Within DFT-HSE06, the (110) face of chalcopyrite copper indium diselenide (8.2 Å thick film) is found to have a theoretical band-gap energy of 1.6 eV. In the lab, bulk CuInSe2 (chalcopyrite, I-42d) shows a band gap of 1.04 eV (single crystal, 300 K, spectroscopic ellipsometry). Within DFT (LDA), the (001) face of rock salt lead(II) selenide (Fm-3m) (15.6 Å thick film) is found to have a theoretical band-gap energy of 0.5 eV. Experiment gives bulk PbSe (cubic, Fm-3m) a band gap of 0.27 eV (300 K).